When Ba substituting for Cs (next to 6 H) in Cs3H2Br (P-3m1) (1 in 12) is calculated with HSE (remark: doubtful), the total magnetic moment per cell is 0.000 μ_B and the max. atomic spin moment m_s is 0.000 μ_B.

We ran HSE on a (010)-oriented InCsBr3 surface (P-1) (film thickness 22.5 Å) and found that its valence band maximum below the vacuum level is 6.40 eV.

When D03-ordered triiron aluminide is calculated with WC, the mean density of states in a window of roughly ±0.4 eV centred on E_F is 1.049 states/eV per atom, the spin polarization near the Fermi level is -31.25 % and the max. atomic spin moment m_s is 2.341 μ_B. When it is measured, the ordered moment is 2.14 μB (for Fe, Fe I site).

When tin incorporated on the germanium sublattice in GeSi4 (I41/amd) (1 out of 10) is calculated with r²SCAN, the substitution energy is 0.58 eV.

When a (110)-oriented Y3Mg2Ca surface (P4/mmm) (film thickness 10.6 Å) is calculated with r²SCAN, the average nearest-neighbor distance is 3.311 Å, the distance between the top and bottom atomic planes of the slab is 8.222 Å and the shortest interatomic distance is 3.207 Å.

When a (101)-oriented PtTe surface (P42/mmc) (film thickness 13.6 Å) is calculated with HISS, the computed lowest direct bandgap is 1.236 eV.

When the (111) surface of Pd2P (Fm-3m) (16.3 Å film) is calculated with GGA-PBEsol, the mean density of states in a window of roughly ±0.2 eV centred on E_F is 0.619 states/eV per atom.

When a (100)-oriented beta-silver gallium oxide surface (film thickness 8.2 Å) is calculated with GGA-PBEsol, the computed lowest direct bandgap is 0.456 eV. When bulk AgGaO2 (Pna21) is measured, the band gap is 2.19 eV (powder).

We ran r²SCAN on yttrium incorporated on the niobium sublattice in hexagonal niobium diboride (x_Y = 12.5%) and found that its mean density of states in a window of roughly ±0.4 eV centred on E_F is 0.310 states/eV per atom.

When a two-dimensional structure of PtTaSe3Te (Cm) (2L) is calculated with LDA (remark: doubtful), the work function is 4.59 eV.

When a (001)-oriented NaCl-type uranium antimonide surface (film thickness 9.1 Å) is calculated with LDA, the net spin moment is 1.31 μB per atom.

We ran HSE on Pt3RuLa2P4 (P-4m2) and found that its mean density of states in a window of roughly ±0.4 eV centred on E_F is 0.305 states/eV per atom.

When a neutral oxygen vacancy (site 7 of 8) in NbTaAl2O8 (Cm) (36-atom cell, chemical potentials of the pure elements) is calculated with HSE, the energy of formation is 6.74 eV.

We ran r2SCAN+SOC on a (001)-oriented SrGeN2 surface (P21/c) (film thickness 10.5 Å) and found that its computed lowest direct bandgap is 1.881 eV.

When Al5NiPtBa (Imm2) is calculated with HSE (remark: doubtful: it includes the strain energy of another functional's geometry), the heat of formation is -0.70 eV per atom.

When SnRh3 (I4/mmm) is calculated with r²SCAN, the computed energy band gap is 0.00 eV.

We ran GGA-PBEsol on Sc2IrBiO8 (Cmmm) (remark: not the ground state; doubtful: the moment doesn't fit the electron count, so bands are partly filled on this k-mesh) and found that its mean density of states in a window of roughly ±0.4 eV centred on E_F is 0.264 states/eV per atom, its spin polarization near the Fermi level is -15.73 % and its max. atomic spin moment m_s is 0.748 μ_B.

We ran r²SCAN on VTi3C2Sb2 (P3m1) and found that its mean density of states in a window of roughly ±0.2 eV centred on E_F is 0.478 states/eV per atom.

When Sr substituting for Y (6-fold site) in X2-Y2SiO5 (C2/c) (1 in 8) is calculated with HSE, the computed largest E_g near the Fermi energy is 3.940 eV, the computed energy gap between occupied and unoccupied states is 2.572 eV, the total magnetic moment per cell is 1 μ_B and the max. atomic spin moment m_s is 0.494 μ_B. Measurements on undoped Y2SiO5 (C2/c) find an optical gap of 6.69 eV (8 K).

When Al6MoNb (C2/m) is calculated with r²SCAN, the mean density of states in a window of roughly ±0.2 eV centred on E_F is 0.167 states/eV per atom, the spin polarization near the Fermi level is 12.46 % and the max. atomic spin moment m_s is 0.524 μ_B.

We ran r²SCAN on Ti3CN2 (Cmcm) and found that its mean density of states in a window of roughly ±0.4 eV centred on E_F is 0.346 states/eV per atom.

When a neutral aluminum-on-titanium antisite in Al3Co4Ti (I4/mmm) (32-atom cell, chemical potentials of the pure elements) is calculated with GGA-PBEsol, the energy of formation is 0.07 eV.

When tin incorporated on the antimony sublattice (6-fold site) in indium antimonide-IV (Cmcm) (1 out of 12) is calculated with r²SCAN (remark: doubtful: this method may have relaxed the cell to another structure than the given one), the mean density of states in a window of roughly ±0.4 eV centred on E_F is 0.382 states/eV per atom.

When a (100)-oriented WLiRbO4 surface (I-4) (film thickness 14.4 Å) is calculated with r²SCAN, the surface energy σ is 0.33 J m⁻².